C2HN7O6 (P21/c): calculated and measured properties

Volume: experiment: 11.85 Å³/atom (100 K, diffraction) | calculated: r²SCAN+rVV10 11.37 Å³/atom